Sc5Ga3N8 in R-3m by DFT-PBEsol (remark: without LO-TO splitting) -> highest optical phonon frequency at Γ 671 1/cm
Sr2Ag in Pnnm, at 1 GPa by PET-OMat-S (machine-learned potential) (remark: without LO-TO splitting) -> highest optical phonon frequency at Γ 136 1/cm
HfPt3S6Se2 in P3m1, No. 156 by MACE-MPA-0+D3(BJ) (machine-learned potential) (remark: without LO-TO splitting) -> highest optical phonon frequency at Γ 326 1/cm
TaW5 in Cmmm by HISS (remark: without LO-TO splitting) -> highest optical phonon frequency at Γ 240 1/cm
ZrNi2P2 in P-3m1, No. 164 by PET-OMat-S (machine-learned potential) (remark: without LO-TO splitting) -> highest optical phonon frequency at Γ 358 1/cm
Hf2GaP in Cmcm by PET-OMat-S (machine-learned potential) (remark: without LO-TO splitting) -> highest optical phonon frequency at Γ 389 1/cm
chromium nitride in P-62m, No. 189 by DFT-r2SCAN (remark: without LO-TO splitting) -> highest optical phonon frequency at Γ 713 1/cm [measured: CrN (Fm-3m): highest zone-centre phonon 403 cm⁻¹ (film, 300 K, far-infrared ellipsometry)]
CuCNSe in P63mc, No. 186 by DFT-PBEsol (remark: without LO-TO splitting) -> highest optical phonon frequency at Γ 2181 1/cm
MgZrAuAg in F-43m, No. 216 by DFT-r2SCAN (remark: without LO-TO splitting) -> highest optical phonon frequency at Γ 237 1/cm
CdSiAsP in I212121, No. 24 by DFT-PBEsol (remark: without LO-TO splitting) -> highest optical phonon frequency at Γ 458 1/cm
Lu2Mn3NiSn4 in C222, on the lattice of Lu2Mn3NiGe4 by DFT-r2SCAN (remark: doubtful: a control may not isolate what it is meant to, or may not be quite as described; without LO-TO splitting) -> highest optical phonon frequency at Γ 367 1/cm
HfSSe in P3m1, No. 156, at 1.5 GPa by HSE06+D3(BJ) (remark: without LO-TO splitting) -> highest optical phonon frequency at Γ 346 1/cm
zirconium disulfide in Pca21, No. 29 by MACE-MPA-0 (machine-learned potential) (remark: without LO-TO splitting) -> highest optical phonon frequency at Γ 325 1/cm [measured: ZrS2 (1T trigonal, P-3m1): highest zone-centre phonon 334 cm⁻¹ (300 K, micro-Raman spectroscopy)]
AgGa4AlSe8 in P-42m, No. 111 by DFT-r2SCAN (remark: without LO-TO splitting) -> highest optical phonon frequency at Γ 362 1/cm
CuInSiS4 in I-4, -1% biaxial strain in the (001) plane by DFT-PBEsol (remark: without LO-TO splitting) -> highest optical phonon frequency at Γ 514 1/cm
ordered HgSn0.25Ge0.75S in P3m1, No. 156 by PET-OMAD-S (machine-learned potential) (remark: doubtful: it relaxed to a cell whose proportions differ from the given one's by over 8%; without LO-TO splitting) -> highest optical phonon frequency at Γ 251 1/cm
YCoAl2 in Cmcm, No. 63 by DFT-r2SCAN (remark: without LO-TO splitting) -> highest optical phonon frequency at Γ 354 1/cm
Mg2ZrTiO6 in C2/m by DFT-r2SCAN (remark: without LO-TO splitting) -> highest optical phonon frequency at Γ 797 1/cm
Na2MnSnI6 in R3, No. 146 by DFT-PBEsol (remark: without LO-TO splitting) -> highest optical phonon frequency at Γ 146 1/cm
Ru2Ge3 in P-4c2, No. 116, at 12 GPa by DFT-HSE06 (remark: without LO-TO splitting) -> highest optical phonon frequency at Γ 373 1/cm
Cd5Hg3S8 in P3m1, -3% biaxial strain in the (0001) plane, other dimensions held by PET-MAD-S 1.6+D3(BJ) (machine-learned potential) (remark: without LO-TO splitting) -> highest optical phonon frequency at Γ 329 1/cm
BaPH in R3m, No. 160 by DFT-PBEsol (remark: without LO-TO splitting) -> highest optical phonon frequency at Γ 2099 1/cm
Na2InBi in Cmcm, No. 63 by SevenNet-0 (machine-learned potential) (remark: without LO-TO splitting) -> highest optical phonon frequency at Γ 125 1/cm
SrMg2TeO6 in R-3, No. 148, at 2.5 GPa by DFT-PBEsol (remark: without LO-TO splitting) -> highest optical phonon frequency at Γ 737 1/cm
ordered In2.5Ga0.5S4 in I-4, No. 82, -1% uniaxial strain along [110] by DFT-r2SCAN (remark: without LO-TO splitting) -> highest optical phonon frequency at Γ 321 1/cm
ordered In1.5Al0.5S3 in Cm, No. 8, at 2 GPa by PET-OMat-S+D3(BJ) (machine-learned potential) (remark: without LO-TO splitting) -> highest optical phonon frequency at Γ 540 1/cm
rhombohedral bismuth by DFT-PBEsol (remark: without LO-TO splitting) -> highest optical phonon frequency at Γ 98 1/cm [measured: highest zone-centre phonon 90 cm⁻¹ (rhombohedral, single crystal, 300 K, Raman scattering)]
Cs2TlInCl4 in P2/m by PET-OMat-S (machine-learned potential) (remark: without LO-TO splitting) -> highest optical phonon frequency at Γ 137 1/cm
In4Ga3P2As5 in R3m, No. 160 by PET-OMAD-S (machine-learned potential) (remark: without LO-TO splitting) -> highest optical phonon frequency at Γ 322 1/cm
NaLiTeO4 in I-4, No. 82, +0.8% uniaxial strain along [110] by DFT-r2SCAN (remark: without LO-TO splitting) -> highest optical phonon frequency at Γ 796 1/cm
BaAu2Bi2 in P21/m by DFT-r2SCAN (remark: without LO-TO splitting) -> highest optical phonon frequency at Γ 120 1/cm
Ag2ZnTiTe4 in I-4 by DFT-r2SCAN (remark: without LO-TO splitting) -> highest optical phonon frequency at Γ 273 1/cm